Crystal & Symmetry & Case & Method & Remark & Maximum local spin moment [Bohr magnetons] & experiment \\
\hline
cubic aluminum monophosphide & - & V_Al×, 54-atom cell & PBE0 & - & 0.301 & - \\
TiVWNbO8 & Pmmm & - & DFT (PBEsol) & doubtful & 1.219 & - \\
rhombohedral lanthanum iron oxide & - & - & HSEsol & - & 4.016 & LaFeO3 (Pnma): ordered moment 4 μB (for Fe, 290 K, neutron powder diffraction) \\
VSn2S2Se4 & C2/m & sheet, 2 layers & MS2 & doubtful: the cells may differ in a second way, such as a distortion that only some of them made, so their differences needn't come from the stated change & 1.168 & - \\
MgHgSeTe & R3m, #160 & Tl_Hg, 14.3% Tl & LAK & - & 0.162 & - \\
NaGdSSe & R3m, #160 & - & DFT (PBEsol) & - & 6.774 & - \\
lead ferrotantalate & Fm-3m, #225 & - & DFT (r2SCAN) & not the ground state & 4.146 & Pb2FeTaO6 (alloy, R3m): ordered moment 3.08 μB (for Fe, 10 K, neutron powder diffraction) \\
FePt2Hg & P4/mmm, #123 & (110) facet, 8.1 Å film & DFT (r2SCAN) & doubtful: differences from other cells or methods may come from unequal k-meshes, smearings or other settings & 3.428 & - \\
Cs2MnTe2 & C2/c, #15 & - & DFT (PBEsol) & - & 4.304 & - \\
copper chromium disulfide & R3m, #160 & (11-20) facet, 6.9 Å film & DFT (PBEsol) & - & 2.897 & - \\
CaCoSi2O6 & C2/c & - & DFT (r2SCAN) & - & 2.646 & ordered moment 3.3 μB (for Co, neutron powder diffraction) \\
Na2NiTiO4 & P2/m, #10 & - & vdW-DF-C09 & - & 1.509 & - \\